{"compound": "RuPd2NiGe2", "space_group": "P-4m2", "system": "+1% uniaxial strain along [001]", "method": "SOGGA", "cell volume per atom [Å^3/atom]": 14.0}
{"compound": "CsGeSbI6", "space_group": "P312", "system": "at 4 GPa", "method": "HSE06 hybrid DFT", "cell volume per atom [Å^3/atom]": 39.8}
{"compound": "Al3Pd6NbTa2", "space_group": "Cmmm", "method": "HSE06 hybrid DFT", "cell volume per atom [Å^3/atom]": 15.0}
{"compound": "ZnSrO2", "space_group": "R-3m", "method": "DFT (PBEsol)", "cell volume per atom [Å^3/atom]": 18.4, "experiment": "ZnSrO2 (Pnma): volume 13.90 Å³/atom (diffraction)"}
{"compound": "B33 TiNi", "space_group": "Cmcm", "system": "-0.5% biaxial strain in the (001) plane", "method": "DFT (PBEsol)", "cell volume per atom [Å^3/atom]": 13.2, "experiment": "unstrained TiNi (P21/m): volume 13.70 Å³/atom (diffraction)"}
{"compound": "SnMnNa2S4", "space_group": "I-4", "system": "+2% biaxial strain in the (001) plane", "method": "DFT (PBEsol)", "remark": "doubtful: it relaxed to a cell whose proportions differ from the given one's by over 8%", "cell volume per atom [Å^3/atom]": 24.4}
{"compound": "AlCdIr2", "space_group": "P4/mmm", "method": "r2SCAN meta-GGA", "cell volume per atom [Å^3/atom]": 15.0}
{"compound": "Pd3PtMo2", "space_group": "Pmm2", "method": "PET-OMAD-S (machine-learned potential)", "cell volume per atom [Å^3/atom]": 14.6}